Calculated properties

With DFT-PBEsol, we obtain for WMoGe2Si2 (P4mm, tetragonal) a resistivity times mean free path, ρλ (in the basal plane) of 55.70 10⁻¹⁶ Ω m², a resistivity times mean free path, ρλ (along c) of 37.55 10⁻¹⁶ Ω m², a Poisson's ratio (Hill average) of 0.176, a longitudinal speed of sound in a polycrystal of 6.747 km/s, a transverse speed of sound in a polycrystal of 4.231 km/s and an elastic Debye temperature of 574.5 K.
Calculations on CuRhO2 (R-3m, rhombohedral) (same cell size and shape as NaRhO2) with GLLB-SC yield a calculated band gap of 1.26 eV. As measured, CuRhO2 (R-3m) has an optical gap of 1.9 eV (roughly, at an unstated temperature, by diffuse reflectance, on a powder).
Calculations on rock salt BaTe (Fm-3m, cubic) (ε_[110] = +1.5%, uniaxial) with PBE+D3(BJ) (remark: doubtful) yield an electron effective mass of 0.37 m_e.
Calculations on zinc blende CdS with PET-OMAD-S (machine-learned potential) yield a mean lattice thermal conductivity at 300 K of 16.77 W/(m K) and a mean lattice thermal conductivity at 300 K with a single isotope of each element of 17.68 W/(m K). In experiments on CdS (P63mc), the thermal conductivity is 15.9 W/(m K) (287 K).
Calculations on rock salt MgSe (Fm-3m, cubic) (ε_[110] = -1.5%, uniaxial) with DFT-PBE yield a hole mass (harmonic mean over directions) of 0.354 m_e, an energy relative to the unstrained cell of 1.663 meV/atom and a uniaxial stress, positive in tension of -1.685 GPa.
With DFT-PBEsol, we obtain for GaP (biaxially strained by -0.5% in the (001) plane) a longitudinal speed of sound in a polycrystal of 6.153 km/s, a transverse speed of sound in a polycrystal of 3.567 km/s and an elastic Debye temperature of 434.4 K. Measurements on unstrained GaP (F-43m) find a longitudinal speed of sound of 6.3 km/s and a transverse speed of sound of 3.75 km/s. Measurements on unstrained GaP (zincblende, F-43m) find a Debye temperature of 456 K.
With PET-OMAD-S (machine-learned potential), we obtain for rock salt HfC a Poisson's ratio (Hill average) of 0.215, a longitudinal speed of sound in a polycrystal of 5.841 km/s, a transverse speed of sound in a polycrystal of 3.520 km/s and an elastic Debye temperature of 502.7 K. Experimentally, it has a Poisson's ratio of 0.17 (298 K, approximate value) and a Debye temperature of 461 K (NaCl type, 298 K, diffraction, X-ray Debye-Waller factors).
With DFT-PBEsol, we obtain for Cu2PdH2 (I4/mmm, tetragonal) a bulk modulus of 159 GPa.